First-principles data

We ran GGA-PBE on the (100) surface of beta-HgS (F-43m) and found that its specific surface energy is 0.13 J m⁻². We ran r2SCAN meta-GGA on chalcopyrite In₀.₅Ga₀.₅P and found that its optical dielectric constant calculated with r2SCAN is 9.63. When Sm7Hg6Si2 (I4/mmm) is calculated with r2SCAN meta-GGA, the average volume per atom is 26.4 Å3/atom. When HoCu₂Ge₂ (I4/mmm) is calculated with r2SCAN meta-GGA, the average volume per atom is 16.5 Å3/atom. When MnCrF₆ (P1̄) is calculated with r2SCAN+U+rVV10, the highest magnetic moment on any atom is 3.35 μ_B, the magnetization is 0.00 T and the FM stabilisation energy against the most favourable competing order is -6 meV per magnetic atom. We ran r2SCAN meta-GGA on Mn₃SnH (Pm3̄m) and found that its average volume per atom is 13.0 Å3/atom. We ran r2SCAN meta-GGA on CrTh2VS6 (P21/c) and found that its calculated band gap is 0.66 eV. When NaLiCrO₄ (Imma) is calculated with r2SCAN meta-GGA, the ΔH_f is -2.05 eV per atom. We ran GW (G0W0 from r2SCAN) on RuPS (P2₁/c) (start: r²SCAN) and found that its calculated band gap is 1.76 eV. We ran HSE06 hybrid DFT on magnesium hexafluorosilicate (MgSiF₆) (R3̄) and found that its ΔH_f is -3.50 eV per atom. When MoRhB (Pnma) is calculated with r2SCAN meta-GGA, the average volume per atom is 11.6 Å3/atom. When SrLaFeSnO6 (Pc) is calculated with r2SCAN+U, the highest magnetic moment on any atom is 4.01 μ_B, the magnetization is 0.00 T and the FM stabilisation energy against the most favourable competing order is -25 meV per magnetic atom. We ran r2SCAN meta-GGA on CsNaCdO₂ (C2/c) and found that its net magnetic moment μ is 0.00 μB per atom. When Li3AlP2 (orthorhombic, Cmce) is measured, the band gap is 2.75 eV (approximate value). We ran LAK on Li₃AlP₂ (P4̄m2) and found that its calculated band gap is 2.07 eV. When K2TlAc3Se6 (I41/amd) is calculated with r2SCAN+rVV10, the net magnetic moment μ is 0.00 μB per atom. When Na₂LiBe₂F₇ (P4̄2₁m) is calculated with DD-r2SCANH, the smallest vertical gap relative to the band gap E_g, both from DD-r2SCANH is 0.29 eV. We ran GGA-PBE on Mn₄Co₄CuSn (R3̄m) and found that its net magnetic moment μ is 1.71 μB per atom. When Li₅CuS₃ (I4̄m2) is calculated with r2SCAN meta-GGA, the net magnetic moment μ is 0.00 μB per atom. As measured, SmMnO3 (Pnma) has a volume of 11.66 Å³/atom (296 K, diffraction). We ran r2SCAN+U on SmMnO3 (R-3) and found that its average volume per atom is 11.6 Å3/atom. We ran r2SCAN meta-GGA on Pd3Pb2Se2 (R-3m) and found that its modulus of rigidity is 19 GPa and its elastic modulus (E) is 53 GPa. When α-titanium nitride iodide (Pmmn) is calculated with r2SCAN+D4, the ΔH_f is -1.40 eV per atom. When CsLi₂Cl₃ (I4/mmm) is calculated with GGA-PBE, the ΔH_f is -1.90 eV per atom. We ran r2SCAN meta-GGA on Li₂Zr₃Ge₃ (P6₃/mcm) (ISPIN = 1) and found that its bulk modulus K is 89 GPa. When NaSr₂GdTe₄ (Cmmm) is calculated with r2SCAN meta-GGA, the highest magnetic moment on any atom is 7.03 μ_B, the magnetization is 0.00 T and the FM stabilisation energy against the most favourable competing order is -1 meV per magnetic atom. We ran r2SCAN+rVV10 on MnZn₂As₂ (I4̄2m) and found that its average volume per atom is 20.1 Å3/atom. We ran r2SCAN+rVV10 with independent particles and HSE06's gap on TlLuF₆ (P6̄) (gap: HSE06, wavelength: 589, thickness: 500) and found that its independent-particle electronic dielectric constant is 2.70. When Rb₃YCl₆ (Fm3̄m) is calculated with an optimally tuned hybrid (PBE-based, with a spin-orbit correction), the excess of the minimum direct energy gap over E_g as predicted by the optimally tuned hybrid is 0.00 eV. We ran HSE06 hybrid DFT on lithium arsenide (Li₃As) (Fm3̄m) and found that its net magnetic moment μ is 0.00 μB per atom. We ran GGA-PBE on Gd₂Pt₁₁ (P6/mmm) and found that its highest magnetic moment on any atom is 6.89 μ_B, its magnetization is 0.71 T, its absolute DOS spin polarization at E_F is 0.0 % and its FM stabilisation energy against the most favourable competing order is 0.0 meV per magnetic atom. When BaHg (Pm3̄m) is calculated with r2SCAN meta-GGA, the average volume per atom is 36.1 Å3/atom. We ran r2SCAN+U on Ac₂MnPdO₆ (C2/m) (remark: the magnetic order is undecided) and found that its net magnetic moment μ is 0.00 μB per atom. We ran r2SCAN meta-GGA on Re₅Os₂B₄ (R3̄m) and found that its bulk modulus K is 379 GPa.